Q: What does HSE06 give for YNiRh [P-6m2] (on the lattice of YNiCu)?
A: The magnetic moment is 0.02 μB/atom.

Q: What does TM give for cubic perovskite FeSrO₃ [Pm3̄m, cubic]?
A: The magnetic moment is 0.69 μB/atom.
As measured, it has a saturation moment per atom of 0.7 μB (in a saturating field, 4 K, pulsed-field magnetization along [111]).

Q: What does r2SCAN+rVV10 give for Ni₂V [Cmcm, orthorhombic]?
A: The magnetic moment is 0.21 μB/atom.

Task: estimate the AM05 result for full-Heusler GaCo₂Hf.
Answer: magnetic moment 0.23 μB/atom
In the lab, it shows a saturation moment per atom of 0.15 μB.

Task: estimate the optB88-vdW+SOC result for FeMn₂V₃ [P4/mmm, tetragonal].
Answer: magnetic moment 0.06 μB/atom

Task: estimate the HSE06 result for Cd2MnI5Cl [Cm] (-1.5% uniaxial strain along [100]).
Answer: magnetic moment 0.56 μB/atom

Task: estimate the HSE03 result for VInO₂ [R3̄m, rhombohedral] (+1.5% shear strain between [0001] and [1-100]).
Answer: magnetic moment 0.50 μB/atom

Task: estimate the optPBE-vdW result for Mn2CoIn [F-43m] (-1% biaxial strain in the (111) plane) (remark: not the ground state).
Answer: magnetic moment 1.95 μB/atom
In experiments on unstrained Mn2CoIn (F-43m), the saturation moment per atom is 0.475 μB (polycrystal, 5 K, SQUID).

Task: estimate the r2SCAN result for L12 CoPt₃.
Answer: magnetic moment 0.77 μB/atom
Experiment gives it a saturation moment per atom of 0.7 μB.

Task: estimate the WC result for Ni₅Fe [P4/mmm, tetragonal].
Answer: magnetic moment 0.94 μB/atom

Task: estimate the HSEsol result for Li₅Mn [Cmmm, orthorhombic] (on the lattice of MnPt5).
Answer: magnetic moment 0.69 μB/atom

Task: estimate the r2SCAN result for D03-ordered AlFe₃.
Answer: magnetic moment 1.86 μB/atom
Experimentally, AlFe3 (Fm-3m) has a saturation moment per atom of 1.3 μB.

Task: estimate the LDA result for Ti₂Ta₃CN₄ [P6̄m2, hexagonal] (on the lattice of Ta3V2CN4).
Answer: magnetic moment 0.00 μB/atom

Q: What does PBEsol+SOC give for BiCrO₄ [C2/c, monoclinic]?
A: The magnetic moment is 0.16 μB/atom.

Q: What does PBEsol give for Co2Pt2NiAl [P4mm]?
A: The magnetic moment is 0.51 μB/atom.

Q: What does PBEsol give for Y2Mn3RuSi4 [C222] (remark: doubtful: it relaxed to a cell whose proportions differ from the given one's by over 8%)?
A: The magnetic moment is 0.57 μB/atom.